First-principles data

crystal	space group	functional	remark	result	experiment
Ca3TeO6	P21/c	DFT (r2SCAN)	-	electron density of states mass 0.60 m_e; effective density of conduction states at 300 K 1.2e+19 per cm³; distance to the next conduction band 0.07 eV; hole mass 4.8 m_e; hole density of states mass 7.9 m_e; effective density of valence states at 300 K 5.5e+20 per cm³	-
Sc5HfRh6	Cmmm	DFT (r2SCAN)	metallic, and in good metals electrons carry most of the heat	bulk over shear modulus 3.27; longitudinal sound speed 5.10 km/s; transverse sound speed 2.38 km/s; mean sound speed 2.68 km/s; Debye temperature 312 K; minimum lattice thermal conductivity 0.84 W/(m K)	-
Y3Mg2Au3Zn	Amm2	DFT (r2SCAN)	-	width of hyperbolic range 0.00 eV; mean interband ε2 from 800 to 2500 nm 35	-
CsK3Na2As2	No. 156	r2SCAN+rVV10 shifted to the HSE06 gap	-	theoretical onset above band gap 0.22 eV; onset of direct absorption at 10 per μm 2.00 eV; direct absorption at 589 nm 15 per μm; efficiency of an ideal solar cell 0.5 μm thick by direct absorption 22.1 %	-
La2Rh4ZnGe3	No. 115	DFT (r2SCAN)	-	electrons per atom (filled shells, Zn 3d) 9.9; band centre from the Fermi level (filled shells, Zn 3d) -7.41 eV; electrons per atom (filled shells, Ge 4s) 1.4; band centre from the Fermi level (filled shells, Ge 4s) -9.23 eV; electrons per atom (filled shells, Ge 4p) 2.8; band centre from the Fermi level (filled shells, Ge 4p) -3.43 eV	-
CaAg2CoF6	No. 14	r2SCAN+U	-	Curie Weiss temperature -0.040 K	-
ScMgAgSn	No. 47	DFT (r2SCAN)	-	bulk modulus 72 GPa	-
TiW	Amm2	DFT (r2SCAN)	-	colour CIELAB (L*) 77; colour CIELAB (a*) 3; colour CIELAB (b*) 2; colour CIELAB (C*) 3	-
AgCu2GeSe4	No. 121	DFT (r2SCAN)	-	mean interband ε2 from 800 to 2500 nm 6.4	-
La4HfN5	I4	DFT (r2SCAN)	-	electrons per atom (filled shells, N 2p) 4.0; band centre from the Fermi level (filled shells, N 2p) -2.95 eV	-
O3-LiCoO2	-	r2SCAN+U	-	shear modulus 105 GPa; Young's modulus 260 GPa; Poisson ratio 0.24; density 5.10 g/cm³; hydrostatic bulk modulus 158 GPa; universal anisotropy index 0.81	shear modulus 80 GPa (pulse-echo ultrasound), Young's modulus 198 GPa (pulse-echo ultrasound), Poisson's ratio 0.24 (pulse-echo ultrasound), density 5.16 g/cm³ (α-NaFeO2 type), bulk modulus 149.2 GPa
Ba2Sc2O5	No. 123	DFT (r2SCAN)	-	hole mass (in the ab plane) 1.0 m_e	-
C2H8Cl2N4NiS2	Cc	r2SCAN+rVV10 shifted to the HSE06 gap	-	onset of direct absorption at 1 per μm 3.29 eV; theoretical onset above band gap 0.07 eV; onset of direct absorption at 10 per μm 4.57 eV; direct absorption at 589 nm 0.00 per μm; efficiency of an ideal solar cell 0.5 μm thick by direct absorption 2.2 %	-
12L-perovskite Ba4GdIr3O12	-	hybrid DFT (HSE06)	-	theoretical least direct gap 0.99 eV	-
Tl2CrPu3O12	No. 12	r2SCAN+U	-	field gradient Vzz (Tl) -7.17 ×10²¹ V/m²; field gradient's asymmetry (Tl) 0.28; field gradient Vzz (Cr) 4.81 ×10²¹ V/m²; field gradient's asymmetry (Cr) 0.02; quadrupole coupling size (Cr) 17.5 MHz; highest NQR line (Cr) 8.73 MHz	-
Mg5Pd2ZnIn2	P4/mbm	DFT (r2SCAN)	-	states at the Fermi level per eV per atom of its element (Pd 4d) 0.12; states at the Fermi level per eV per atom of its element (Zn 3d) 0.004; states at the Fermi level per eV per atom of its element (In 5s) 0.073; states at the Fermi level per eV per atom of its element (In 5p) 0.53	-